At the GGA-PBE level, B2 IrAl [Pm-3m] shows a mean Fermi velocity of 4.387 10⁵ m/s.

At the GGA-PBE level, NbZrN2 [P-6m2] (remark: doubtful) shows a mean Fermi velocity of 4.268 10⁵ m/s.

At the GGA-PBE level, InBiS2 [P-6m2] (at 1.5 GPa) shows a mean Fermi velocity of 3.889 10⁵ m/s.

According to AM05, AuInS2 [P3m1] (remark: doubtful) has a mean Fermi velocity of 3.949 10⁵ m/s.

According to r²SCAN, HfMoN2 [P-3m1] has a mean Fermi velocity of 4.084 10⁵ m/s.

According to WC, Ag3In [P-3m1] (+2.4% biaxial strain in the (0001) plane, other dimensions held) (remark: doubtful) has a mean Fermi velocity of 11.29 10⁵ m/s.

Measurements on TbH2 (Fm-3m) find an ordered moment of 7.9 μB (for Tb, 4 K, powder neutron diffraction). According to GGA-PBEsol, TbH2 [Fm-3m] (remark: not the ground state) has a mean Fermi velocity of 0.595 10⁵ m/s, a spin polarisation near the Fermi level of -92.81 % and a largest spin moment on one atom of 5.767 μB.

At the GGA-PBE level, HfWSbP [Imm2] (-1.2% biaxial strain in the (001) plane) (remark: doubtful) shows a mean Fermi velocity of 4.501 10⁵ m/s.

According to TPSS, BaAs2 [P6/mmm] (on the lattice of BaSi2) (remark: doubtful) has a mean Fermi velocity of 7.047 10⁵ m/s.

At the GGA-PBE level, Zn2SSe [R-3m] (on the lattice of Sn2SSe) shows a mean Fermi velocity of 2.984 10⁵ m/s.

At the rSCAN level, TaN [P63mc] (remark: doubtful) shows a mean Fermi velocity of 2.679 10⁵ m/s.

At the WC level, B2 CuPd [Pm-3m] shows a mean Fermi velocity of 3.748 10⁵ m/s.

According to AM05, CoPt [Pm-3m] (remark: doubtful) has a mean Fermi velocity of 2.261 10⁵ m/s.

At the r²SCAN level, PtPbSeTe [P4/mmm] (remark: doubtful) shows a mean Fermi velocity of 9.559 10⁵ m/s.

According to GGA-PBEsol, BiPb [R-3m] has a mean Fermi velocity of 13.38 10⁵ m/s.

According to GGA-PBEsol, hcp Sn (remark: doubtful) has a mean Fermi velocity of 13.10 10⁵ m/s.

According to GGA-PBE, TiS [P-6m2] has a mean Fermi velocity of 2.186 10⁵ m/s and an energy relative to the R-3m structure of -137.4 meV/atom.

At the GGA-PBE level, SrPd [Cmcm] shows a mean Fermi velocity of 3.537 10⁵ m/s.

At the revTPSS level, Ba [P63/mmc] (remark: doubtful) shows a mean Fermi velocity of 1.786 10⁵ m/s.

According to GGA-PBE, ScBN2 [P4/mmm] has a mean Fermi velocity of 4.610 10⁵ m/s, a shear modulus (Hill average) of 122.9 GPa, a Young's modulus (Hill average) of 306.0 GPa, an elastic constant C11 of 432.5 GPa, an elastic constant C12 of 41.78 GPa and an elastic constant C13 of 131.9 GPa.

At the r2SCAN+SOC level, simple cubic Sb shows a mean Fermi velocity of 15.81 10⁵ m/s.

According to revPBE, TlAlAs2 [P4/mmm] (at 4.5 GPa) has a mean Fermi velocity of 8.676 10⁵ m/s.

According to PW91, AuGaOS [P3m1] (on the lattice of AgGaOS) (remark: doubtful) has a mean Fermi velocity of 2.414 10⁵ m/s.

At the r²SCAN level, MoAl [Cmmm] (+4.5% uniaxial strain along [100], other dimensions held) (remark: doubtful) shows a mean Fermi velocity of 6.069 10⁵ m/s and an energy relative to the unstrained cell of 25.82 meV/atom.

According to LDA, CdI2-type NiTe2 (-2% biaxial strain in the (0001) plane) has a mean Fermi velocity of 6.482 10⁵ m/s, an energy relative to the unstrained cell of 8.017 meV/atom and a mean in-plane stress, positive in tension of -2.941 GPa.

At the GGA-PBEsol level, Se [C2/m] (at 4 GPa) shows a mean Fermi velocity of 6.060 10⁵ m/s and an enthalpy relative to the P3221 structure of 55.26 meV/atom.

At the PBE+D3(BJ) level, Ga2NSb [P-4m2] shows a mean Fermi velocity of 6.365 10⁵ m/s.

At the GGA-PBEsol level, AgAuCuSn [P3m1] (remark: doubtful) shows a mean Fermi velocity of 9.539 10⁵ m/s.

At the GGA-PBE level, AuIn [P4/mmm] (remark: doubtful) shows a mean Fermi velocity of 10.42 10⁵ m/s.

At the LDA level, L11 NiCu [R-3m] (-2.4% uniaxial strain along [1-100]) shows a mean Fermi velocity of 3.761 10⁵ m/s and an energy relative to the unstrained cell of 5.518 meV/atom.

According to revPBE, Li2InSb [P4/mmm] (+2.4% biaxial strain in the (001) plane) (remark: doubtful) has a mean Fermi velocity of 9.140 10⁵ m/s.

At the rev-vdW-DF2 level, TiAl [Cmmm] (remark: doubtful) shows a mean Fermi velocity of 3.696 10⁵ m/s.